First-principles data

formula; space group; system; experiment; functional; remark; result
SnCd2GeP4; I-4, #82; biaxially strained by +1.2% in the (100) plane; -; PBEsol; -; theoretical band gap 0.55 eV
Ru5CoTa2; I4/mmm, #139; at 3 gigapascals; -; r2SCAN+SOC; -; density of states within about 0.2 eV of the Fermi energy 1.037 states/eV per atom
K3NaTe4O10; Pm; -; -; PBEsol; -; ΔE_f -1.24 eV atom⁻¹
Ga2ZnCaSi; Imm2, #44; -; -; PET-OMat-S (machine-learned potential); -; lowest optical-branch frequency at the BZ center (negative for an imaginary mode) 12.29 cm⁻¹
MnTe; F-43m; -; MnTe (P63/mmc): volume = 26.62 Å³/atom (diffraction); HSE06; not the ground state; cell volume per atom 33.1 Å^3/atom
Ga4C3; R-3m, #166; biaxially strained by -1.6% in the (0001) plane; -; HSE06; -; out-of-plane strain ε_⊥ for the (0001) orientation 0.740 %
CuKSe; Cmcm, #63; -; -; SevenNet-l3i5 (machine-learned potential); -; ΔE_f -0.69 eV atom⁻¹
Fr2KScI6; Fm-3m; -; -; PBEsol; -; K_0 13 GPa
SrSi2; P-3m1; -; -; PBEsol; -; bulk resistivity at room temperature 22.3 μΩ·cm
Zn2BeCaO4; I-42m, #121; -; -; PBEsol; without LO-TO splitting; maximum zone-center phonon frequency (no LO-TO splitting) 693 cm⁻¹
H2InBr5; P1, #1; -; -; evGW0@r2SCAN; -; theoretical band gap 5.68 eV
calcium disilicide (CaSi2); P6/mmm, #191; at the lattice parameters of BaSi2; -; PBEsol+U; -; lowest optical-branch frequency at the BZ center (negative for an imaginary mode) -174.5 cm⁻¹